DFT results

hexagonal ScTi₃In₃ (space group #176) / MACE-MPA-0 (machine-learned potential) / heat of formation -0.19 eV atom⁻¹
rhombohedral CoNiAl₆(11-20) slab (space group #160), slab thickness = 6.9 Å / DFT (PBEsol) / density of states within about 0.2 eV of the Fermi energy 0.690 states/eV per atom / electron spin polarization in an energy window around E_F -26.84 % / highest spin moment of any atom 1.546 Bohr magnetons
cubic Cs₂ThI₆(111) slab (space group #225), slab thickness = 20.6 Å / PET-MAD-S 1.6 (machine-learned potential) / surface energy σ 0.05 J/m²
cubic BaB₆(110) slab (space group #221), slab thickness = 15.0 Å / DFT (r2SCAN) / calculated band-gap energy 0.00 eV
tetragonal ZrTi₂Mn(110) slab (space group #123), slab thickness = 4.2 Å / HSEsol / workfunction 3.94 eV
rhombohedral NaCrSe₂(11-20) slab (space group #160), slab thickness = 5.6 Å / DFT (PBEsol) / net magnetization 0.75 μ_B/atom
rhombohedral CaTlInPbBr₆ (space group #146) / SevenNet-0 (machine-learned potential) / bulk modulus 19 GPa
Cu2CdSnS2Se2 (space group Fmm2), Cl substituting for Se, 1 in 8 / DFT (r2SCAN) / calculated largest gap near E_F 0.438 eV / calculated energy of the lowest unoccupied state relative to the highest occupied state 0.000 eV
Ra2VNbO6 (space group Fm-3m), neutral Ra vacancy, 30-atom cell / r²SCAN-L (remark: not the ground state) / density of states within about 0.4 eV of the Fermi energy 0.233 states/eV per atom / electron spin polarization in an energy window around E_F 96.92 % / net spin magnetic moment per cell 4 Bohr magnetons / highest spin moment of any atom 1.352 Bohr magnetons
tetragonal ScZr₈(001) slab (space group #139), slab thickness = 8.8 Å / DFT (r2SCAN) / calculated band-gap energy 0.00 eV
monoclinic Sc₆GeS₅ (space group #12), B_S (site 3 of 3), 1 in every 20 substituted / MACE-MPA-0 (machine-learned potential) / energy of substitution 2.48 eV
triclinic V₂O₃F₃ (space group #1), W_V (site 1 of 4), 1 in every 12 substituted / SOGGA (remark: doubtful: it includes the strain energy of another functional's geometry) / energy of substitution 1.17 eV
trigonal Cd₂ZnS₂Te(11-20) slab (space group #156), slab thickness = 4.1 Å / DFT (PBEsol) / EA 3.58 eV
rhombohedral Be₁₇Hf₂ (space group #166), Ti_Hf, 1 in every 4 substituted / hybrid DFT (HSE06) / density of states within about 0.4 eV of the Fermi energy 0.138 states/eV per atom
monoclinic AlNbO₄ (space group #3), F_O (site 4 of 6), 1 in every 24 substituted / DFT (r2SCAN) / energy of substitution 0.80 eV
hexagonal Ni₃In (space group #194), Al_In, 1 in every 6 substituted / DFT (r2SCAN) / energy of substitution -1.14 eV
Ga5Al3N6As2 (space group P3m1), neutral N vacancy (site 3 of 6), 48-atom cell, from the pure elements / hybrid DFT (HSE06) (remark: doubtful: it includes the strain energy of another functional's geometry) / E_f 1.33 eV
MgLaAgIn (space group F-43m), (110) surface, 10.3 Å film / r²SCAN+SOC / workfunction 3.54 eV
Tm2Si2O7 (space group C2/m) / DFT (PBEsol) (remark: not the ground state) / lattice parameter a 6.756 Å / b-axis lattice constant 8.979 Å / c-axis length 4.724 Å / density 5.999 g/cm³ / nearest-neighbor distance averaged over all atoms 1.742 Å / angle β between the conventional lattice vectors a and c 102.2 °; vs observed: a = 6.828, b = 8.911, c = 4.707 Å (monoclinic C-type, 300 K, C2/m setting, powder XRD profile matching, on the paper's own axes), density = 5.91 g/cm³ (type C (monoclinic), powder, X-ray density)
montroydite (HgO) (space group Pnma), Co substituting for Hg, 1 in 16 / r²SCAN+rVV10 / calculated largest gap near E_F 0.401 eV / calculated energy of the lowest unoccupied state relative to the highest occupied state 0.401 eV; vs observed: undoped HgO (montroydite, Pnma): band gap = 1.9 eV
SrH4N2 (space group I41/amd), (110) surface, 5.8 Å film / DFT (PBEsol) / ionization potential (IP) 4.13 eV
tetragonal Mg₈LaAg₄ (space group #139) / MS-B86bl / density of states within about 0.4 eV of the Fermi energy 0.511 states/eV per atom
Ti3S5Te (space group P31m) / r²SCAN+D3(BJ) / density of states within about 0.4 eV of the Fermi energy 0.243 states/eV per atom
trigonal Y₃NiCu₂Al₃ (space group #157) / r²SCAN+SOC / density of states within about 0.4 eV of the Fermi energy 0.684 states/eV per atom
tetragonal VPd₂Au₂ (space group #139) / hybrid DFT (HSE06) / density of states within about 0.4 eV of the Fermi energy 0.575 states/eV per atom
Mg3Ag7Ga2 (space group I4/mmm), neutral Mg vacancy (14-fold site), 24-atom cell, from the pure elements / SevenNet-0 (machine-learned potential) (remark: doubtful: it relaxed to a cell whose proportions differ from the given one's by over 8%) / E_f 0.91 eV
rhombohedral LiSr₃IrO₆ (space group #167), Co_Ir, 1 in every 4 substituted / DFT (r2SCAN) / lattice parameter a 9.594 Å / c-axis length 11.11 Å / per-atom volume change ΔV/V_0 -0.852 %
L12 Pt₃In / hybrid DFT (HSE06) / density of states within about 0.4 eV of the Fermi energy 0.572 states/eV per atom
monoclinic Sn₃GeSi₁₂ (space group #8) / DFT (r2SCAN) / lattice parameter a 13.27 Å / b-axis lattice constant 3.983 Å / c-axis length 13.92 Å
hexagonal Hf₄CuGaC₂ (space group #187) / DFT (r2SCAN) / density of states within about 0.4 eV of the Fermi energy 0.454 states/eV per atom
trigonal HfNiAuAl (space group #164), neutral V_Au, supercell size: 32 atoms, reference: pure elements / MS-PBEl (remark: doubtful: it includes the strain energy of another functional's geometry) / E_f 2.16 eV
V8MoW3Ni4 (space group I4/mmm) / DFT (PBEsol) / density of states within about 0.4 eV of the Fermi energy 1.188 states/eV per atom / frequency of the highest optical mode at Γ in the computed cell 336.5 cm⁻¹